Computed values

DFT-PBEsol gives cadmium hafnate (space group R-3) a volume of 13.0 Å³/atom.

DFT (r2SCAN) gives beta-lead dioxide (+1.5% [100] uniaxial strain) a volume of 14.1 Å³/atom. Experiment gives unstrained PbO2 (P42/mnm) a volume of 13.88 Å³/atom (diffraction).

hybrid DFT (HSE06) predicts that GaZn2La3 (space group P4/mmm) has a volume of 27.0 Å³/atom.

optB88-vdW predicts that CoPtAl2 (space group Pmc21) has a volume of 14.0 Å³/atom.

PET-OMAD-S (machine-learned potential) predicts that antiperovskite TlSc3C has a volume of 18.2 Å³/atom.

DFT (r2SCAN) gives ZrNiCuAl (space group P-6m2) a volume of 14.9 Å³/atom.

SevenNet-0+D3(BJ) (machine-learned potential) gives Al2Se5 (space group C2/m) (-1% [010] uniaxial strain) a volume of 24.7 Å³/atom.

r2SCAN+D4 predicts that Mg3HgZn2S2Se4 (space group P1) has a volume of 24.0 Å³/atom.

DFT (r2SCAN) gives Pb5S2Te3 (space group C2/m) a volume of 31.3 Å³/atom.

PET-MAD-S 1.6 (machine-learned potential) gives Cs2KRbAu4Se4 (space group Imm2) a volume of 34.4 Å³/atom.

DFT-PBEsol gives BiTaNa2O6 (space group R3) a volume of 12.5 Å³/atom.

LAK gives LaMg4Ba (space group F-43m) a volume of 31.6 Å³/atom.

PET-OMAD-S (machine-learned potential) gives Au5AgGa (space group P4/mmm) a volume of 17.5 Å³/atom.

PET-OMat-S (machine-learned potential) predicts that ordered Y3Al0.5Ga0.5N (space group Fm-3m) has a volume of 21.6 Å³/atom.

DFT-PBEsol gives Mn2SrBa2O8 (space group R-3m) a volume of 14.7 Å³/atom.

DFT (r2SCAN) gives ZnCuTi4 (space group P4/mmm) a volume of 15.6 Å³/atom.

MACE-MPA-0 (machine-learned potential) predicts that GaNiTi (space group P-62m) (-0.5% isotropic strain within the (10-10) plane) has a volume of 13.9 Å³/atom. Experimentally, unstrained GaNiTi (P-62m) has a volume of 14.08 Å³/atom (diffraction).

r2SCAN+rVV10 gives TiHf2Te6 (space group R-3) a volume of 29.7 Å³/atom.

DFT-PBEsol gives BaSrCuO2Se (space group I4/mmm) (+1.5% biaxial strain in the (001) plane) a volume of 18.9 Å³/atom.

DFT (r2SCAN) predicts that AgAu3 (space group Pmm2) (at 4.5 GPa) has a volume of 17.0 Å³/atom.

DFT-PBEsol predicts that AlZnRh2 (space group P4/mmm) has a volume of 13.1 Å³/atom.

AM05 predicts that BaFBr (space group Pnma) has a volume of 31.5 Å³/atom. In the lab, BaFBr (P4/nmm) shows a volume of 25.20 Å³/atom (diffraction).

DFT-PBEsol gives GaCu3Y2 (space group Cm) a volume of 17.7 Å³/atom.

DFT (r2SCAN) gives Ru2MgCa2 (space group Immm) a volume of 21.9 Å³/atom.

AM05 predicts that Ta2WB6 (space group R-3m) has a volume of 8.9 Å³/atom.

PET-MAD-S 1.6 (machine-learned potential) predicts that In3B2As5 (space group I-4m2) has a volume of 21.7 Å³/atom.

DFT (r2SCAN) gives Ca6SSe3Te2 (space group C2/m) a volume of 27.7 Å³/atom.

hybrid DFT (HSE06) gives AlFeLa2O6 (space group I4/m) (+3% isotropic strain within the (001) plane) (remark: not the ground state) a volume of 11.9 Å³/atom.

PET-OMat-S (machine-learned potential) gives InSc2Mg (space group C2/m) a volume of 22.6 Å³/atom.

DFT-PBEsol gives ordered GaP0.5Sb0.5 (space group I-42d) a volume of 23.9 Å³/atom.

DFT (r2SCAN) predicts that V2Li2MgBaO8 (space group P-3) has a volume of 12.1 Å³/atom.

DFT (r2SCAN) gives CaMgGe2P4 (space group I-4) a volume of 22.9 Å³/atom.